- MnVSi2 in P21, -1.2% uniaxial strain along [010]: PBEsol average volume per atom 11.9 Å³ per atom
- ZnSn₂CaSe₄ in P4mm: LDA electronic density of states near the Fermi level (within about 0.2 eV) 0.221 states/eV per atom
- BiMg₃ in Pm-3m, at the lattice parameters of Mg₃Sb: PBEsol electronic density of states near the Fermi level (within about 0.2 eV) 0.368 states/eV per atom
- ZrPbO₂Se in P4/mmm, at 5 gigapascals: PET-OMat-S (machine-learned potential) average volume per atom 18.4 Å³ per atom
- ordered Ta₀.₇₅Nb₀.₂₅P in P3m1: LAK (remark: doubtful) electronic density of states near the Fermi level (within about 0.2 eV) 0.420 states/eV per atom
- ordered Ba₀.₅Sr₀.₅ZrO₃ in Cmcm, -1.6% biaxial strain parallel to (001): r2SCAN E_strained − E_unstrained 7.576 meV atom⁻¹, mean in-plane stress σ∥ (positive = tensile) -5.048 GPa
- Cr₆Ca₄O₁₃ in I-43m: PBE+U net magnetic moment μ 0.78 Bohr magnetons per atom
- Ru₃PdGe₂Si₂ in Pm: SevenNet-l3i5 (machine-learned potential) bulk modulus B0 170 GPa
- Al2SeS in P-6m2: vdW-DF-C09 average volume per atom 23.2 Å³ per atom
- ordered Sc₀.₆Ga₀.₄N in R-3m: PBEsol computed smallest direct gap 1.525 eV
- Be2Zn2SeSTe2 in P3m1: HSE06@PBE computed smallest direct gap 1.881 eV
- VCdO₃ in Cmmm: LDA+U largest atomic spin magnetic moment 0.804 μB, ΔE (vs. Cmcm phase) 299.1 meV atom⁻¹
- Ni₈CoFe₃ in P2/m, +2.25% [001] uniaxial strain, lateral dimensions fixed: PBE electronic density of states near the Fermi level (within about 0.4 eV) 0.836 states/eV per atom, spin polarization P close to the Fermi level -56.93 %, largest atomic spin magnetic moment 2.923 μB, E_strained − E_unstrained 5.415 meV atom⁻¹, uniaxial stress (tension positive) 6.647 GPa
- ZrTaNb2N4 in P3m1: r2SCAN cell length a 3.009 Å, lattice parameter c 11.18 Å, calculated density 9.742 g/cm^3, average nearest-neighbor distance 2.210 Å, shortest center-to-vertex distance in the N coordination polyhedron 2.183 Å, distance from N to its farthest first-shell neighbor 2.282 Å
- MoHf₃C₄ in R-3m, +1.5% biaxial strain parallel to (0001): PET-MAD-S 1.6 (machine-learned potential) E_strained − E_unstrained 8.576 meV atom⁻¹, mean in-plane stress σ∥ (positive = tensile) 7.587 GPa
- In2NSb in P-4m2: LDA average vF 5.092 10⁵ m/s
- ordered Cd₀.₂₅Zn₀.₇₅Te in Cm: RPBE CBM effective mass 0.07 mₑ
- Ge₂SbGaTe₅ in P3m1, +2.4% biaxial strain in (0001), no Poisson relaxation: rev-vdW-DF2 average nearest-neighbor distance 2.961 Å, shortest center-to-vertex distance in the Ga coordination polyhedron 2.815 Å, distance from Ga to its farthest first-shell neighbor 3.155 Å
- GaAlB2N4 in P-6m2, at 2 GPa: PBE+D3(BJ) hole eff. mass (directional harmonic avg.) 0.558 mₑ
- SnBaTe₂ in R-3m: MACE-MPA-0 (machine-learned potential) (remark: without LO-TO splitting) highest Γ-point phonon frequency 112 1/cm
- ordered W₀.₂₅Mo₀.₇₅S₀.₇₅Se₁.₂₅ in P3m1: GFN1-xTB (tight binding) (remark: doubtful: it relaxed to a cell whose proportions differ from the given one's by over 8%) average volume per atom 18.8 Å³ per atom
- TiZrO4 in P21/m: LDA computed smallest direct gap 2.860 eV; vs experiment: TiZrO4 (alloy, Pbcn): band gap 3.65 eV (diffuse reflectance at room temperature)
- GaInBAs₃ in P3m1: PBEsol electronic density of states near the Fermi level (within about 0.2 eV) 0.050 states/eV per atom
- TiSi₃Ge₄ in P-43m: GFN1-xTB (tight binding) shear modulus (VRH average) 21.12 GPa, Young's modulus E in the Hill approximation 57.32 GPa, single-crystal elastic constant C11 89.05 GPa, single-crystal elastic constant C12 55.72 GPa, single-crystal elastic constant C44 24.75 GPa
- CuSe in Fm-3m: PET-OMAD-S (machine-learned potential) longitudinal sound velocity vl (polycrystalline) 4.363 km/s, transverse elastic wave velocity in the polycrystal 1.779 km/s, Debye temperature (elastic) 237.8 K
- rock-salt TiN, -1.5% biaxial strain parallel to (001): PET-MAD-S 1.6 (machine-learned potential) (remark: without LO-TO splitting) highest Γ-point phonon frequency 577 1/cm
- ordered Cd₀.₈Hg₀.₂Te in Cm: HSE06@PBE computed smallest direct gap 1.101 eV; vs experiment: Cd0.8Hg0.2Te (alloy, F-43m): band gap 1.05 eV (300 K, optical transmission)
- GaAgSeS in I2₁2₁2₁: PBEsol CBM effective mass 0.08 mₑ
- TlCr₂ in I4/mmm, +1.5% [001] uniaxial strain, lateral dimensions fixed: r2SCAN electronic density of states near the Fermi level (within about 0.2 eV) 0.793 states/eV per atom, average vF 3.507 10⁵ m/s
- Zn3Se2Te in P-3m1: PET-OMat-S (machine-learned potential) softest optical mode frequency at q = 0 (negative if unstable) -51.36 1/cm
- Ti₂Hf₂CN₃ in R-3m: SevenNet-l3i5 (machine-learned potential) shear modulus (VRH average) 143.9 GPa, Young's modulus E in the Hill approximation 363.3 GPa, single-crystal elastic constant C11 434.0 GPa, single-crystal elastic constant C12 161.5 GPa, single-crystal elastic constant C13 168.3 GPa, single-crystal elastic constant C33 426.6 GPa
- TaN in P63mc: r2SCAN longitudinal sound velocity vl (polycrystalline) 5.436 km/s, transverse elastic wave velocity in the polycrystal 2.521 km/s, Debye temperature (elastic) 360.0 K